Computed values

Compound, Space group, Case, Functional, Remark, Maximum zone-center phonon frequency (no LO-TO splitting) [1/cm], measured
zinc-blende mercury selenide, -, pressure: 0.5 GPa, DFT (r2SCAN), without LO-TO splitting, 119, HgSe (F-43m) at ambient pressure: highest zone-centre phonon = 132 cm⁻¹ (far-infrared reflectivity)
ZnSnSeTe, "P3m1, no. 156", -, DFT-PBEsol, without LO-TO splitting, 225, -
CdHgSeTe, P3m1, -, DFT-PBE, without LO-TO splitting, 163, -
Ga3SbBi2, P3m1, -, PET-OMAD-S (machine-learned potential), without LO-TO splitting, 198, -
VTiTa3C5, "I4mm, no. 107", -, MACE-MPA-0 (machine-learned potential), without LO-TO splitting, 694, -
Ga2NP, "P3m1, no. 156", +2.4% uniaxial strain parallel to [0001], PET-MAD-S 1.6 (machine-learned potential), without LO-TO splitting, 557, -
ordered Ga0.75Al0.25As0.5Sb0.5, "Cm, no. 8", -, SevenNet-0 (machine-learned potential), without LO-TO splitting, 304, -
thorianite (thorium dioxide), -, applied [001]–[110] shear of +3.6%, DFT (r2SCAN), without LO-TO splitting, 454, unstrained ThO2 (Fm-3m): highest zone-centre phonon = 465.7 cm⁻¹ (Raman)
ordered CaS0.5Se0.5, "P-6m2, no. 187", -, DFT-PBE, without LO-TO splitting, 220, -
Mo3TaSe8, "P-6m2, no. 187", -, GFN1-xTB (tight binding), without LO-TO splitting, 292, -
PdNi, Pm-3m, -, PET-OMat-S (machine-learned potential), without LO-TO splitting, 209, -
rock-salt LiCl, Fm-3m, -, CHGNet 0.3.0 (machine-learned potential), without LO-TO splitting, 162, "LiCl (Fm-3m): highest zone-centre phonon = 201 cm⁻¹ (film, far-infrared transmission)"
4H-Au, P63/mmc, -, rev-vdW-DF2, without LO-TO splitting, 147, -
AgLi3, "Fm-3m, no. 225", +2.4% isotropic strain within the (001) plane, BLYP, without LO-TO splitting, 369, -
MgRuPBi, "R3m, no. 160", -, SevenNet-0 (machine-learned potential), without LO-TO splitting, 346, -
AgSbO2, "C2/m, no. 12", -, SevenNet-0 (machine-learned potential), without LO-TO splitting, 589, -
wurtzite indium antimonide, -, -1% isotropic strain within the (0001) plane, DFT-PBEsol, without LO-TO splitting, 179, "unstrained InSb (zinc blende, F-43m): highest zone-centre phonon = 180 cm⁻¹ (Raman spectroscopy)"
wurtzite GaAs, P63mc, +1.5% biaxial strain in the (0001) plane, PET-OMAD-S (machine-learned potential), without LO-TO splitting, 247, "GaAs (P63mc): highest zone-centre phonon = 267 cm⁻¹ (nanostructure, Raman scattering at room temperature)"
sodium yttrium oxide, "I4_1/amd, no. 141", -, MACE-MPA-0 (machine-learned potential), without LO-TO splitting, 394, -
PbSrF4, "P4/mmm, no. 123", -, DFT-PBEsol, without LO-TO splitting, 339, -
rock-salt zirconium nitride, -, +1.5% isotropic strain within the (001) plane, DFT (r2SCAN), without LO-TO splitting, 499, -
Ge2Si, "C2/m, no. 12", -, PET-OMat-S (machine-learned potential), without LO-TO splitting, 450, -
ZnSiN2, P3m1, +0.5% uniaxial strain along [0001], PET-OMAD-S (machine-learned potential), without LO-TO splitting, 996, -
MoHfN2, "P-6m2, no. 187", +2% isotropic strain within the (0001) plane, DFT (r2SCAN), without LO-TO splitting, 510, -
AgCaOF, "P4/nmm, no. 129", -, SevenNet-0 (machine-learned potential), without LO-TO splitting, 429, -
GeSO3, "P2_1/m, no. 11", -, DFT (LDA), doubtful: it relaxed to a cell whose proportions differ from the given one's by over 8%; without LO-TO splitting, 900, -
WTa2N3, "P-62m, no. 189", -, PET-OMAD-S (machine-learned potential), without LO-TO splitting, 702, -
ordered W0.5Mo0.5S2, "P-6m2, no. 187", -1.5% isotropic strain within the (0001) plane, PBE+D3(BJ), without LO-TO splitting, 473, -
carbon, "Fd-3m, no. 227", -, RPBE, without LO-TO splitting, 1282, "highest zone-centre phonon = 1332 cm⁻¹ (diamond, single crystal, T2g, Raman)"
ZrAg2BaTe4, "Cmm2, no. 35", -, MACE-MPA-0 (machine-learned potential), without LO-TO splitting, 219, -
ScAuCa2O4, "P4/mmm, no. 123", -, MACE-MPA-0 (machine-learned potential), without LO-TO splitting, 587, -
AuCu3-type Sn3Y, "Pm-3m, no. 221", -, CHGNet 0.3.0 (machine-learned potential), without LO-TO splitting, 59, -